Simulation summary

[SG4] MoIr3Al2 (space group P4/mmm, No. 123): formation energy per atom = -0.70 eV/atom
[GGA-PBEsol] Hg2GeSe4 (space group I-42m, No. 121): volume = 27.7 A^3/atom [experimental value: Hg2GeSe4 (I-4): volume = 25.93 Å³/atom (diffraction)]
[GGA-PBEsol] ε-Bi2O3, under uniaxial strain of +1% in the [100] direction: volume = 17.7 A^3/atom [experimental value: unstrained Bi2O3 (Pccn): volume = 17.62 Å³/atom (293 K, diffraction)]
[r²SCAN] Ge3ZnS4 (space group R-3m, No. 166): formation energy per atom = -0.28 eV/atom
[LDA] AsTe (space group Fm-3m, No. 225): average DOS within approximately ±0.2 eV of the Fermi level = 0.523 states/eV per atom, mean carrier speed at the Fermi energy = 15.36 10⁵ m/s
[GGA-PBEsol] MgNbFeAl (space group F-43m, No. 216): Poisson's ratio (Voigt–Reuss–Hill average) = 0.312, isotropic aggregate VP = 6.355 km s⁻¹, polycrystalline shear wave velocity = 3.321 km s⁻¹, Debye temperature ΘD from the average sound velocity = 456.0 K
[PBEsol+DMFT] PtIrNi (space group P3m1, No. 156): largest persistent d-electron local moment in the paramagnet = 0.336 Bohr magnetons, highest instantaneous on-site magnetic moment of the d electrons = 1.063 Bohr magnetons, quasiparticle mass enhancement 1/Z = 1.367
[GGA-PBEsol] LaCo2P (space group Cmmm, No. 65), magnetic moments reversed on every other (100) plane: volume = 15.5 A^3/atom
[r2SCAN0] CO2 (space group Pnma, No. 62): calculated band-gap energy = 9.49 eV
[Stillinger-Weber (force field)] Cd3Hg2SSe4 (space group R3m, No. 160), under uniaxial strain of +2% in the [0001] direction: E_strained − E_unstrained = 2.681 meV/atom, σ (uniaxial, tension positive) = 1.583 GPa
[LDA] RuCo3GeSi3 (space group R3, No. 146), -3% biaxial (0001) strain at constant perpendicular cell length (remark: doubtful): E_strained − E_unstrained = 36.99 meV/atom, avg. in-plane stress (+ = tension) = -18.53 GPa
[LDA] MnSn2 (space group I4/mcm, No. 140): average DOS within approximately ±0.4 eV of the Fermi level = 0.663 states/eV per atom, DOS spin polarization near EF = -22.42 %, maximum local spin moment = 1.974 Bohr magnetons, MAE per atom (> 0 for easy axis) = -0.104 meV/atom, volumetric magnetocrystalline anisotropy Kmc (positive for easy axis, negative for easy plane) = -0.923 MJ/m³, local orbital moment on the most magnetic species = 0.039 Bohr magnetons [experimental value: ordered moment = 2.33 μB (for Mn, neutron diffraction)]
[GGA-PBEsol] Rh5InAl4 (space group P4/mmm): frequency of the lowest Γ-point optical mode (negative values denote imaginary frequencies) = 67.82 cm⁻¹
[BLYP] MnReIr8 (space group P4/m, No. 83), uud state: maximum local spin moment = 3.086 Bohr magnetons
[r²SCAN] SnHfSe4 (space group P-42c, No. 112): 50th-percentile optical transition energy = 4.728 eV
[GGA-PBEsol] LaSmBiO2 (space group P4/mmm, No. 123): volume = 22.3 A^3/atom